DFT results

HSE06+D3(BJ) run on GaI₃, 2D sheet finished: calculated band gap = 2.3 eV
r2SCAN run on IrCu3Al8 (C222), +3% biaxial strain in the (001) plane finished: calculated band gap = 0.0 eV
PBE+D3(BJ) run on high quartz (SiO₂) finished: calculated band gap = 5.6 eV; vs experiment: SiO2 (phase not stated): band gap = 9.0 eV (indirect)
PBE run on InSc₆YN₈ (Pmm2), (001) biaxial strain, ε = +0.75% finished: calculated band gap = 0.3 eV
PBEsol run on Rh₂YSi₂ (I4/mmm), at a pressure of 6 GPa finished: calculated band gap = 0.0 eV
PBEsol run on ZrRb₄Se₄ (P4̄3m), (110) biaxial strain, ε = -1% finished: calculated band gap = 2.7 eV
HSE06@PBE run on Bi2O2Se (I4/mmm), at 4.5 GPa finished: calculated band gap = 1.3 eV
SCAN run on GaAlN2 (P3m1), P3m1 order with 33% unlike pairs finished: calculated band gap = 3.1 eV
PBE run on NbLaO₄ (I4₁/a), +1.5% biaxial strain in (001), no Poisson relaxation finished: calculated band gap = 4.1 eV; vs experiment: NbLaO4 (C2/c): optical gap = 4.35 eV (from a fit that allows for excitons, at an unstated temperature, by diffuse reflectance, on a powder)
r2SCAN+D3(BJ) run on Se (Pmma), (001) biaxial strain, ε = +1.5% finished: calculated band gap = 0.0 eV; vs experiment: unstrained Se (hexagonal, P3121): band gap = 1.74 eV (300 K, direct)
HSE06 run on MgMnSSe, 2D sheet (remark: not the ground state) finished: calculated band gap = 3.1 eV
SCAN run on ScTaO4 (Cmc21) finished: calculated band gap = 3.8 eV